monoclinic Na2SiN2 [C2/m], lattice fixed to that of Na2CN2
functional: DFT-HSE06
theoretical band gap: 2.13 eV

Mg2Sc2Pd3Pt9 [Fmm2]
functional: PET-OMAD-S (machine-learned potential)
shear modulus (Hill average): 80.62 GPa
Young's modulus (Hill average): 213.0 GPa
energy relative to the I4/mmm order: 2.192 meV/atom
Poisson's ratio (Hill average): 0.321
longitudinal speed of sound in a polycrystal: 4.490 km/s
transverse speed of sound in a polycrystal: 2.305 km/s

triclinic C52H32N6 [P-1], 1.5 GPa
functional: HSE06+D3
volume: 9.4 Å³ per atom
experimental value: C52H32N6 (P-1) at ambient pressure: volume 10.63 Å³/atom (295 K, diffraction)

hexagonal W-Ir-Co compound W2Ir3Co3 [P-6m2]
functional: DFT-r2SCAN
net moment: 0.42 μB per atom

FrK2Ag3Sb2 [R-3m]
functional: DFT-HSE06
theoretical smallest direct gap: 1.736 eV

trigonal In4Al2P5As [P3m1], (0001) in-plane biaxial strain of -1.6%
functional: DFT-HSE06
lattice constant a: 4.024 Å
lattice constant c: 20.28 Å
density: 4.337 g/cm³
mean distance to the nearest neighbour: 2.459 Å
shortest distance from In to its first shell of neighbours: 2.505 Å
longest distance from In to its first shell of neighbours: 2.558 Å

ilmenite-type ZnSnO3
functional: DFT-PBEsol
volume: 11.4 Å³ per atom

tetragonal Fe-Al compound Fe2Al3 [I4/mmm]
functional: DFT-r2SCAN
shear modulus (Hill average): 106.6 GPa
Young's modulus (Hill average): 217.2 GPa
elastic constant C11: 263.1 GPa
elastic constant C12: 160.0 GPa
elastic constant C13: -20.20 GPa
elastic constant C33: 91.68 GPa